When C$_{3}$Si$_{2}$ (#160) (biaxial ε$_{∥}$ = +1.5%, (0001) plane) is calculated with PET-OMAD-S (machine-learned potential), the volume is 9.9 Å³ per atom. We ran RPBE on InScO$_{3}$ (#12) and found that its volume is 13.5 Å³ per atom. We ran LAK on half-Heusler HfNiSi and found that its volume is 16.3 Å³ per atom. We ran DFT (PBEsol) on ordered Sn$_{0.25}$Si$_{0.75}$ (#156) and found that its volume is 23.3 Å³ per atom. When Pt$_{2}$Pd$_{2}$GeSi (#8) is calculated with PET-MAD-S 1.6 (machine-learned potential) (remark: doubtful), the volume is 15.8 Å³ per atom. We ran DFT (PBE) on Mg$_{4}$SiGe$_{3}$N$_{8}$ (#1) and found that its volume is 12.4 Å³ per atom. When WReS2Te2 (Pm) is calculated with DFT-LDA, the volume is 21.5 Å³ per atom. When In$_{2}$GaAlO$_{6}$ (#146) (biaxial ε$_{∥}$ = +1.6%, (0001) plane) is calculated with MACE-MPA-0 (machine-learned potential), the volume is 11.4 Å³ per atom. We ran SevenNet-l3i5 (machine-learned potential) on Al$_{3}$SbAs$_{2}$O$_{12}$ (#5) and found that its volume is 15.0 Å³ per atom. When CrMoN2 (P-3m1) (at 8 GPa) is calculated with r2SCAN meta-GGA (remark: doubtful), the volume is 8.8 Å³ per atom. We ran DFT (PBE) on VW$_{4}$Si$_{10}$ (#139) (biaxial ε$_{∥}$ = +1%, (100) plane) and found that its volume is 13.7 Å³ per atom. When orthorhombic lanthanum manganese oxide (biaxial ε$_{∥}$ = +0.8%, (001) plane) is calculated with SevenNet-l3i5 (machine-learned potential), the volume is 12.9 Å³ per atom. In the lab, unstrained LaMnO3 (Pnma) shows a volume of 12.24 Å³/atom (298 K, diffraction).